Simulation summary

* In2GaAlS6 (R3): SevenNet-0 (machine-learned potential) energy of formation -0.6 eV/atom
* YScInN3 (P3m1): PET-OMat-S (machine-learned potential) energy of formation -1.1 eV/atom
* Tl6GaSb (P-6m2): PBE energy of formation 0.0 eV/atom
* ordered Ga0.4Al0.6N (R3m), shear strain of +4.5% between the [11-20] and [1-100] directions: SevenNet-l3i5 (machine-learned potential) energy relative to the unstrained cell 8.562 meV/atom, shear stress 5.528 GPa
* ordered Ta0.75Nb0.25N (Pmm2): PBE energy of formation -1.1 eV/atom
* BaNbPO2 (P4/mmm): r2SCAN density of states within about 0.2 eV of the Fermi level 0.223 states/eV per atom, shear modulus (Hill average) 75.71 GPa, Young's modulus (Hill average) 190.9 GPa, elastic constant C11 248.9 GPa, elastic constant C12 132.8 GPa, elastic constant C13 48.45 GPa
* Si2CN4 (Aea2), ε_biax = +1% in the (001) plane: PET-OMAD-S (machine-learned potential) energy relative to the unstrained cell 3.265 meV/atom, mean in-plane stress, positive in tension 3.906 GPa
* PdZnP4 (Pc): PBEsol mean electron mass 0.29 m_e
* Cu5Pb2O6 (P-31m): PBE density 7.565 g/cm³, mean distance to the nearest neighbour 1.967 Å, lattice constant a 5.920 Å, lattice constant c 5.990 Å, mean distance from the Cu site to its first shell of neighbours 1.910 Å
* SnSi4C5 (R3m), -2.4% uniaxial strain along [1-100]: PBEsol theoretical smallest direct gap 2.192 eV
* LaOI (P4/nmm): PBE+D3(BJ) lowest optical phonon at the zone centre (negative if imaginary) 64.73 cm⁻¹, mean electronic relative permittivity 5.037, long-wavelength refractive index (mean over directions) 2.244, birefringence (extraordinary less ordinary index) -0.131
* PbZnO2 (P4/nmm), ε_biax = +2% in the (001) plane: PBE0 theoretical band gap 2.4 eV
* BaSr3V4O12 (P4/mmm): PBE+U lattice constant a 3.935 Å, lattice constant c 15.71 Å
* 2H-CuInO2 (P63/mmc): HSEsol theoretical smallest direct gap 2.572 eV
* MnPd (P-6m2): PBEsol (remark: not the ground state) density 9.228 g/cm³, mean distance to the nearest neighbour 2.671 Å, lattice constant a 2.811 Å, lattice constant c 4.244 Å, shortest distance from Pd to another atom 2.671 Å
* OsIrSe4 (P2/m): r2SCAN+rVV10 density of states within about 0.2 eV of the Fermi level 0.944 states/eV per atom
* HfNb2VO8 (Cmmm), +1.6% strain applied along the [001] axis: PBE net moment 0.2 μB/atom
* NaH (Fm-3m): PBEsol volume 14 Å³/atom; vs measured: volume = 14.53 Å³/atom (diffraction)
* Ru3PtTiSi5 (P4mm), on the lattice of Ru3PtNiSi5: PBE density of states within about 0.2 eV of the Fermi level 0.313 states/eV per atom
* CsCl-type LiHg (Pm-3m), -1.5% strain applied along the [110] axis: PBE density of states within about 0.2 eV of the Fermi level 0.301 states/eV per atom, mean Fermi velocity 12.12 10⁵ m/s, energy relative to the unstrained cell 0.635 meV/atom, uniaxial stress, positive in tension -0.890 GPa
* YbGeP2 (P3m1), using the EuGeP2 cell parameters: PBEsol mean Fermi velocity 1.939 10⁵ m/s
* Pb3Hg2S5 (C2/m): WC (remark: doubtful: it includes the strain energy of another functional's geometry) energy of formation -0.4 eV/atom
* InGa5Te6 (Cm): LDA (remark: doubtful: the gap is so narrow that the bands may be inverted) mean electron mass 0.25 m_e
* LiZnF3 (Pnma): LDA (remark: without LO-TO splitting) top optical phonon 531 cm-1